r²SCAN gives CaCH$_2$O$_3$Cl (C2/m) (+2% equibiaxial strain in (001)) a calculated lowest direct band-gap energy E$_{dir}$ of 4.199 eV.

PBE gives CaHfO$_2$F$_2$ (R3m) a V/N of 12.6 Å³ per atom.

PBE gives Ta4Ni4Si7 (I4/mmm) a cell length a of 12.62 Å and a cell parameter along the c axis of 4.986 Å.

PBEsol predicts that SnSiGeO6 (P1) (+2.4% biaxial strain in the (010) plane) (remark: doubtful) has a directionally averaged hole effective mass (harmonic mean) of 5.234 mₑ.

PET-OMAD-S (machine-learned potential) predicts that VWN (P4/nmm) has a lowest optical phonon frequency at Γ (imaginary shown as negative) of 113.2 cm^-1.

LDA gives Al2SeTe2 (R-3m) a V/N of 24.7 Å³ per atom.

HSE06 predicts that an atomically thin sheet of chromium thiophosphate has an EA of 4.49 eV.

PBE+U predicts that GdFe$_6$Ge$_5$Si (Cmcm) has a magnetic moment of 0.30 Bohr magnetons per atom.

PBE predicts that HfSc3N4 (Pm-3m) (+1.5% uniaxial strain along [001]) has a density of 6.616 g/cc, a mean NN distance of 2.250 Å, a shortest Hf–X distance (X in the first shell) of 2.250 Å, a distance from Hf to its farthest first-shell neighbor of 2.290 Å and a strain averaged over the two transverse directions of -0.295 %.

RPBE gives NaTl-type LiCd (Fd$\bar{3}$m) an average DOS within approximately ±0.2 eV of the Fermi level of 0.333 states/eV per atom and a Fermi velocity averaged over the Fermi surface of 10.40 10⁵ m/s.

PBEsol predicts that Sr$_2$HfSnO$_6$ (P4/mmm) (remark: doubtful: it includes the strain energy of another functional's geometry) has a ΔH$_f$ of -2.83 eV/atom.

PBEsol predicts that TaNb$_7$N$_8$ (Fmm2) has an average DOS within approximately ±0.4 eV of the Fermi level of 0.122 states/eV per atom.

LAK gives Nb2F (Fmmm) a calculated bandgap of 0.00 eV.

vdW-DF-cx predicts that bcc tantalum has an average DOS within approximately ±0.2 eV of the Fermi level of 1.310 states/eV per atom, a Fermi velocity averaged over the Fermi surface of 6.136 10⁵ m/s, a VRH shear modulus G of 70.98 GPa, a polycrystalline Young's modulus (Hill) of 191.4 GPa, an elastic stiffness constant C$_{11}$ of 293.0 GPa and an elastic stiffness constant C$_{12}$ of 169.4 GPa. When Ta (Im-3m) is measured, the shear modulus is 68.9 GPa (293 K, isotropic aggregate), the Young's modulus is 186 GPa (bulk), the C11 is 260.9 GPa (single crystal, 300 K, adiabatic) and the C12 is 160.98 GPa (bcc, single crystal, 298 K, adiabatic).

WC predicts that CaCu5-type lanthanum pentanickel has a magnetic moment of 0.19 Bohr magnetons per atom.

PBE predicts that BaCaZr$_2$O$_6$ (Amm2) has a ΔH$_f$ of -3.25 eV/atom.

r²SCAN predicts that GePbCSn (P3m1) has a calculated bandgap of 0.00 eV.

GW (G₀W₀@PBE) gives HfNiSi (F$\bar{4}$3m) a calculated lowest direct band-gap energy E$_{dir}$ of 1.847 eV.

LDA gives an atomically thin sheet of W$_2$TaS$_5$Se (remark: doubtful) a work function of 5.73 eV.

PBE+D3(BJ) predicts that molybdenum(VI) oxide (Ama2) (with the lattice vectors of CrO$_3$) has a calculated lowest direct band-gap energy E$_{dir}$ of 2.803 eV. When MoO3 (orthorhombic alpha-MoO3, Pnma) is measured, the smallest direct gap is 3.2 eV (nanostructure, diffuse reflectance spectroscopy).

PBEsol gives Mn$_3$Ge (P6$_3$/mmc) an average DOS within approximately ±0.2 eV of the Fermi level of 1.279 states/eV per atom, a DOS spin polarization near E$_F$ of 51.12 % and a largest atomic spin magnetic moment of 1.465 Bohr magnetons. Measurements on Mn3Ge (P63/mmc) find an ordered moment of 2.5 μB (for Mn, roughly, at 100 K, by neutron diffraction, on a powder).

HSE06@PBE gives KNaMgF$_4$ (I4mm) (-2.4% equibiaxial strain in (001)) a calculated lowest direct band-gap energy E$_{dir}$ of 8.690 eV.

PBEsol predicts that AgRu$_3$ (Pm$\bar{3}$m) (with the lattice vectors of Ru$_3$Rh) has a mean NN distance of 2.665 Å and an average nearest-neighbor distance at the 12-coordinate Ag site of 2.665 Å.

PBEsol gives Ca$_2$Cd$_2$AlAs (P$\bar{6}$) (-1% equibiaxial strain in (0001)) a lattice strain perpendicular to the (0001) planes of 0.930 %.

PBEsol predicts that GaFe3O6 (R3) (on the lattice of InFe3O6) (remark: doubtful) has a directionally averaged hole effective mass (harmonic mean) of 1.794 mₑ.

PBEsol predicts that In$_2$GaAs$_3$ (P3m1) (+1.5% equibiaxial strain in (0001)) has a V/N of 26.9 Å³ per atom.

PET-OMAD-S (machine-learned potential) predicts that Nb$_4$C$_3$Si MAX phase (under +2.4% shear between [0001] and [1$\bar{1}$00]) has a strain energy of 3.839 meV/atom and a τ of 4.151 GPa.

PBEsol gives Fe$_2$PtNi (I4/mmm) an average DOS within approximately ±0.2 eV of the Fermi level of 0.619 states/eV per atom, a Fermi velocity averaged over the Fermi surface of 4.317 10⁵ m/s, a DOS spin polarization near E$_F$ of -36.63 % and a largest atomic spin magnetic moment of 2.694 Bohr magnetons.

rev-vdW-DF2 predicts that Ge2In2STe4 (R3m) has a V/N of 28.1 Å³ per atom.

LDA gives Ge$_2$SnC$_3$ (P3m1) a ΔH$_f$ of 0.67 eV/atom.

PBE gives cubic perovskite lead metastannate (remark: doubtful) a directionally averaged hole effective mass (harmonic mean) of 1.495 mₑ.

PBEsol gives FeCoPd (Pmm2) (with the lattice vectors of FeCoNi) (remark: doubtful) an average DOS within approximately ±0.2 eV of the Fermi level of 0.735 states/eV per atom and a DOS spin polarization near E$_F$ of -52.08 %.